DFT results

Task: estimate the optB88-vdW result for Sn2MoS3Te3 in P3m1, trigonal.
Answer: density of states N(E) averaged over approximately EF ± 0.2 eV 0.621 states/eV per atom

Task: estimate the HSE06 hybrid DFT result for SrV2O6 in C2/m, monoclinic (biaxially strained by +2.4% in the (010) plane).
Answer: calculated energy band gap 4.24 eV

Q: What does r2SCAN meta-GGA give for CO2 in Pna21, orthorhombic (remark: without LO-TO splitting)?
A: The top zone-centre optical mode is 1252 cm⁻¹.
Experimentally, CO2 (alpha-CO2 (cubic), Pa-3) has a highest zone-centre phonon of 2344 cm⁻¹ (film, 65 K, infrared transmission spectroscopy).

Task: estimate the HSE06 hybrid DFT result for Mn3HgTe4 in P1, triclinic ([010] axis strained uniaxially by +1.5%).
Answer: largest local spin magnetic moment μ_spin 4.485 μB

Q: What does DFT (PBEsol) give for VMo4 in R-3m?
A: The bulk modulus K is 266 GPa.

Task: estimate the HSE06 hybrid DFT result for Fe2Al3Ga in C2, monoclinic.
Answer: calculated energy band gap 0.69 eV

Q: What does r2SCAN meta-GGA give for Mg5S3SeTe in Imm2, orthorhombic (applied [100]–[010] shear of +2.25%) (remark: without LO-TO splitting)?
A: The top zone-centre optical mode is 381 cm⁻¹.

Q: What does r²SCAN+D3(BJ) give for HfSe3 in P21/m, monoclinic?
A: The a-axis length is 5.398 Å, the cell parameter along the b axis is 3.724 Å, the unit-cell parameter c is 9.456 Å, the calculated density is 7.321 g/cm^3, the mean nearest-neighbour distance is 2.531 Å and the interaxial angle β in the conventional cell is 97.57 deg.
Experiment gives it a = 5.379 Å (295 K, powder X-ray diffraction, on the paper's own axes).

Task: estimate the DFT-LDA result for HfNbFe in Imma, orthorhombic (constrained to the TaNbFe lattice).
Answer: calculated energy band gap 0.00 eV

Task: estimate the DFT (PBEsol) result for CaAuZn2 in R3m, rhombohedral (remark: without LO-TO splitting).
Answer: top zone-centre optical mode 203 cm⁻¹

Task: estimate the HSE06 hybrid DFT result for GaAl3P3As in Pm, monoclinic.
Answer: mean atomic volume 21.1 Å³ per atom

Q: What does r2SCAN meta-GGA give for Ba2AuP in R-3m, rhombohedral?
A: The calculated density is 5.682 g/cm^3, the mean nearest-neighbour distance is 3.262 Å, the a-axis length is 4.704 Å, the unit-cell parameter c is 22.99 Å and the closest interatomic contact involving gold is 3.464 Å.

Task: estimate the r²SCAN+D3(BJ) result for Al3InSe8 in Cm, monoclinic.
Answer: me* 0.64 mₑ

Q: What does SCAN give for 1T-VSe2 in P-3m1, trigonal (biaxially strained by -1.6% in the (0001) plane)?
A: The magnetic moment is 0.36 Bohr magnetons per atom.

Task: estimate the MS-PBEl result for Au3Si in I4/mcm, tetragonal.
Answer: density of states N(E) averaged over approximately EF ± 0.2 eV 0.436 states/eV per atom

Task: estimate the PET-MAD-S 1.6 (machine-learned potential) result for Ta2PtPd in Cmmm, orthorhombic.
Answer: E_form -0.48 eV/atom

Q: What does r2SCAN meta-GGA give for ZrTiPd in P4/nmm, tetragonal (biaxially strained by +0.8% in the (001) plane)?
A: The density of states N(E) averaged over approximately EF ± 0.2 eV is 0.752 states/eV per atom, the strain energy Es is 0.526 meV/atom and the average in-plane stress (σxx + σyy)/2 (tensile > 0) is 0.911 GPa.

Q: What does DFT (PBEsol) give for RhCu2Ga in P4/mmm, tetragonal ([110] axis strained uniaxially by +2%) (remark: without LO-TO splitting)?
A: The top zone-centre optical mode is 249 cm⁻¹.

Q: What does DFT-LDA give for Cs2ZrSe3 in Cmcm, orthorhombic (remark: doubtful: it includes the strain energy of another functional's geometry)?
A: The E_form is -1.39 eV/atom.

Task: estimate the rev-vdW-DF2 result for NbRuAl in P-6m2, hexagonal.
Answer: E_form -0.26 eV/atom

Q: What does r2SCAN meta-GGA give for HgP2 in Pna21, orthorhombic?
A: The calculated energy band gap is 1.47 eV.

Q: What does HSEsol give for La4SiGeS2 in I-4m2, tetragonal?
A: The mean atomic volume is 27.2 Å³ per atom.

Task: estimate the vdW-DF3-opt2 result for Ag2CuIn in P4/mmm, tetragonal.
Answer: mean atomic volume 16.9 Å³ per atom

Q: What does DFT-LDA give for PbTi2O5 in Pmmn, orthorhombic?
A: The calculated energy band gap is 2.35 eV.